First-principles data

Ca(OH)₂·H₂O in Pm, no. 6; r2SCAN+rVV10; magnetic moment: 0.00 μB/atom
Zn5Se4S in R3m; r2SCAN; magnetic moment: 0.00 μB/atom
Sr₂CoO₃Cl in Pmmn, no. 59; r2SCAN+rVV10; magnetic moment: 0.00 μB/atom
Sr2CrOsO6 in R-3; HSE06; magnetic moment: 0.00 μB/atom [experiment: saturation moment per atom = 0.022 μB (polycrystal, 4.5 K, vibrating-sample magnetometry up to 35 T)]
Cr₂SeSBr in Pnma, no. 62; r2SCAN; magnetic moment: 0.00 μB/atom
VTeSe in P2₁/m, no. 11; r2SCAN (remark: the magnetic order is undecided); magnetic moment: 0.00 μB/atom
Co₂GaAl₄ in Cmcm, no. 63; r2SCAN; magnetic moment: 0.00 μB/atom
KB₅C in P4mm, no. 99; r2SCAN; magnetic moment: 0.00 μB/atom
ScNb3O6 in R-3; PBE; magnetic moment: 0.00 μB/atom
Li₂SiAs₂ in C2/c, no. 15; r2SCAN; magnetic moment: 0.00 μB/atom
Ta₂CN₂ in Cmcm, no. 63; PBE; magnetic moment: 0.00 μB/atom
Cd3Mn2O5 in C2/m; r2SCAN+U; magnetic moment: 0.00 μB/atom
Sr2CaMoO6 in P21/c; r2SCAN; magnetic moment: 0.00 μB/atom
KPt₂Zn₃ in P6/mmm, no. 191; r2SCAN; magnetic moment: 0.00 μB/atom
BaMnZnP2 in P4/nmm; r2SCAN; magnetic moment: 0.00 μB/atom
LuFe₂Ge₂ in P4/nmm, no. 129; r2SCAN; magnetic moment: 0.00 μB/atom
V₃B₄ in Immm, no. 71; r2SCAN; magnetic moment: 0.00 μB/atom
KRh₂Zn₂B in P4/mmm, no. 123; r2SCAN; magnetic moment: 0.00 μB/atom
Ag₂FeO₄ in Pnma, no. 62; r2SCAN+U (remark: the magnetic order is undecided); magnetic moment: 0.52 μB/atom
brownmillerite-type Sr₂MnAlO₅; r2SCAN+U; magnetic moment: 0.00 μB/atom
V₃Ni₅Pt₄ in I4̄m2, no. 119; r2SCAN; magnetic moment: 0.00 μB/atom
FeTi(BO₃)₂ in P3̄, no. 147; r2SCAN+U; magnetic moment: 0.00 μB/atom
K₂CdRuCl₆ in Fm3̄m, no. 225; r2SCAN+rVV10; magnetic moment: 0.00 μB/atom
KMnO₂ in C2/m, no. 12; r2SCAN+rVV10; magnetic moment: 0.00 μB/atom